Computed values

We ran PET-MAD-S 1.6 (machine-learned potential) on ScAl3N4 [P3m1] (+1% biaxial strain in the (0001) plane) and found that its volume is 11.5 Å³/atom.
When trigonal Cu2ZnBaP2 [P-3m1, trigonal] is calculated with PET-OMat-S (machine-learned potential), the volume is 18.3 Å³/atom.
When orthorhombic NbZrCN [Pmma, orthorhombic] is calculated with GGA-PBEsol, the volume is 11.4 Å³/atom.
When tetragonal WCdBa2O6 [I4/m, tetragonal] (at 6 GPa) is calculated with PET-MAD-S 1.6 (machine-learned potential), the volume is 14.0 Å³/atom.
When orthorhombic MgSrBaAs2 [Cmc21, orthorhombic] is calculated with MACE-MPA-0 (machine-learned potential), the volume is 30.7 Å³/atom.
We ran PET-MAD-S 1.6 (machine-learned potential) on orthorhombic Hf2SiGe [Pmn21, orthorhombic] and found that its volume is 17.5 Å³/atom.
When monoclinic VTa2N3 [Cm, monoclinic] is calculated with PET-OMAD-S (machine-learned potential), the volume is 10.0 Å³/atom.
When orthorhombic B5P2As2Sb [Imm2, orthorhombic] is calculated with PET-OMAD-S (machine-learned potential), the volume is 13.5 Å³/atom.
When tetragonal SnGeTe2 [P4/mmm, tetragonal] is calculated with GGA-PBEsol, the volume is 28.3 Å³/atom.
When orthorhombic Mo3Nb2Ti [Amm2, orthorhombic] is calculated with PET-MAD-S 1.6 (machine-learned potential), the volume is 16.6 Å³/atom.
When trigonal ZrAgKF6 [P312, trigonal] (at 10 GPa) is calculated with GGA-PBEsol, the volume is 14.3 Å³/atom.
When YAuO2 [R-3m] is calculated with GGA-PBEsol, the volume is 16.2 Å³/atom.
We ran r2SCAN+D3(BJ) on monoclinic MgNaRbO2 [C2/c, monoclinic] (+3% biaxial strain in the (001) plane) and found that its volume is 16.1 Å³/atom.
We ran GGA-PBEsol on tetragonal Pt2Ti2GeSi [P-4m2, tetragonal] and found that its volume is 16.9 Å³/atom.
We ran GGA-PBEsol on orthorhombic scandium tantalate [Pnc2, orthorhombic] and found that its volume is 11.5 Å³/atom.
When orthorhombic aluminium arsenate [Cmmm, orthorhombic] is calculated with LAK, the volume is 9.1 Å³/atom. Experiment gives AlAsO4 (P3121) a volume of 13.66 Å³/atom (diffraction).
We ran rSCAN on AlB2-type TiB2 [P6/mmm] (+2.4% biaxial strain in the (10-10) plane) and found that its volume is 8.9 Å³/atom. In experiments on unstrained TiB2 (P6/mmm), the volume is 8.59 Å³/atom (diffraction).
When rhombohedral HfSeH2 [R3m, rhombohedral] (-1.5% biaxial strain in the (0001) plane) is calculated with BLYP, the volume is 12.4 Å³/atom.
When B2 rhodium aluminide [Pm-3m, cubic] is calculated with r2SCAN+D3(BJ), the volume is 13.0 Å³/atom.
When rhombohedral cadmium metastannate is calculated with r²SCAN, the volume is 13.1 Å³/atom.
We ran r²SCAN on orthorhombic Al2GaN3 [Imm2, orthorhombic] and found that its volume is 10.7 Å³/atom.
When GeAs2 [Pa-3] is calculated with DFT-LDA, the volume is 20.0 Å³/atom.
When bct silicon [I4/mmm, tetragonal] (at 6 GPa) is calculated with Tersoff (force field), the volume is 20.0 Å³/atom. When Si (Fd-3m) at ambient pressure is measured, the volume is 20.02 Å³/atom (diffraction).
When V2Cr3 [I4/mmm] (-1% biaxial strain in the (110) plane) is calculated with MACE-MPA-0 (machine-learned potential), the volume is 12.2 Å³/atom.